First-principles data

Formula, Space group, System, Theory, Remark, Result, experiment
NiCu2, I4/mmm, -, rev-vdW-DF2, -, average v_F 4.587 10⁵ m/s, -
Ag, -, -, SCAN, doubtful, average v_F 14.76 10⁵ m/s, -
MnTe, "P63/mmc, no. 194", P = 3 GPa, DFT-LDA, -, average v_F 3.339 10⁵ m/s; maximum atom-resolved spin moment 3.914 μ_B, "MnTe (hexagonal NiAs type, P63/mmc) at ambient pressure: ordered moment 4.8 μB (for Mn, neutron diffraction)"
NZr, "P63/mmc, no. 194", -, WC, doubtful, average v_F 4.614 10⁵ m/s, -
Ga3Y, "Pm-3m, no. 221", in the ScGa3 lattice, LAK, doubtful, average v_F 7.174 10⁵ m/s, -
AgCoZn2, "P4/mmm, no. 123", +1% isotropic strain within the (001) plane, r2SCAN meta-GGA, -, average v_F 5.595 10⁵ m/s, -
hcp Mg, "P63/mmc, no. 194", P = 6 GPa, DFT (PBE), -, average v_F 10.07 10⁵ m/s, -
AuCu3, "Pm-3m, no. 221", in the Ag3Au lattice, DFT (PBEsol), doubtful, average v_F 8.174 10⁵ m/s, -
CrN2W, "P3m1, no. 156", in the WMoN2 lattice, WC, doubtful, average v_F 3.024 10⁵ m/s, -
alpha′-Ag3In, "Pm-3m, no. 221", P = 15 GPa, DFT-LDA, -, average v_F 13.12 10⁵ m/s, -
RuNiCuAl, P4mm, -, DFT (PBE), doubtful, average v_F 2.838 10⁵ m/s, -
CoOPtSe, "R3m, no. 160", -1.5% [11-20] uniaxial strain, DFT (PBE), -, average v_F 3.101 10⁵ m/s; strain energy 1.134 meV/atom; axial stress under uniaxial loading (tensile positive) -1.653 GPa, -
PdTe2, "P-3m1, no. 164", P = 1.5 GPa, rSCAN, doubtful, average v_F 6.380 10⁵ m/s, -
NaP, "P4/mmm, no. 123", -, DFT (PBE), doubtful, average v_F 11.12 10⁵ m/s, -
AgLi3, "I4/mmm, no. 139", -, r2SCAN meta-GGA, doubtful, average v_F 8.231 10⁵ m/s, -
Te, "C2/m, no. 12", -, PBE+D3(BJ), doubtful, average v_F 8.308 10⁵ m/s, -
PbSnBi2, P3m1, "+1.5% biaxial strain in the (0001) plane, other dimensions held", DFT-LDA, doubtful, average v_F 5.472 10⁵ m/s, -
In2NSb, "R3m, no. 160", -0.75% [11-20] uniaxial strain, r2SCAN meta-GGA, doubtful, average v_F 5.078 10⁵ m/s, -
InGaAsBi, P3m1, on the lattice of InGaAsSb, r2SCAN meta-GGA, -, average v_F 3.633 10⁵ m/s, -
β1-Ni3Si, -, +1% isotropic strain within the (001) plane, DFT (PBEsol), -, average v_F 1.671 10⁵ m/s; strain energy 2.018 meV/atom; average in-plane stress (tensile positive) 3.252 GPa, -
AuSb2, "Fm-3m, no. 225", in the AuGa2 lattice, DFT (PBEsol), doubtful, average v_F 9.914 10⁵ m/s, -
ordered Ga0.5Al0.5, "C2/m, no. 12", +1% isotropic strain within the (001) plane, DFT (PBEsol), -, average v_F 13.05 10⁵ m/s; strain energy 1.366 meV/atom; average in-plane stress (tensile positive) 1.332 GPa, -
FeMnTiV, "P4mm, no. 99", P = 10 GPa, LAK, -, average v_F 4.582 10⁵ m/s, -
CeMg, "Pm-3m, no. 221", "uniaxial strain ∥ [001]: +2.4%, transverse dimensions constant", PW91, -, average v_F 0.776 10⁵ m/s; strain energy 2.333 meV/atom; axial stress under uniaxial loading (tensile positive) 1.080 GPa, -
CaTl3, "Pm-3m, no. 221", -, r2SCAN meta-GGA, doubtful, average v_F 9.297 10⁵ m/s, -
Cl2Ni, "Fm-3m, no. 225", P = 3 GPa, rev-vdW-DF2, -, average v_F 1.774 10⁵ m/s; maximum atom-resolved spin moment 1.353 μ_B; H − H(R-3m) 533.4 meV/atom, "Cl2Ni (CdCl2 type, R-3m) at ambient pressure: ordered moment 2.11 μB (for Ni)"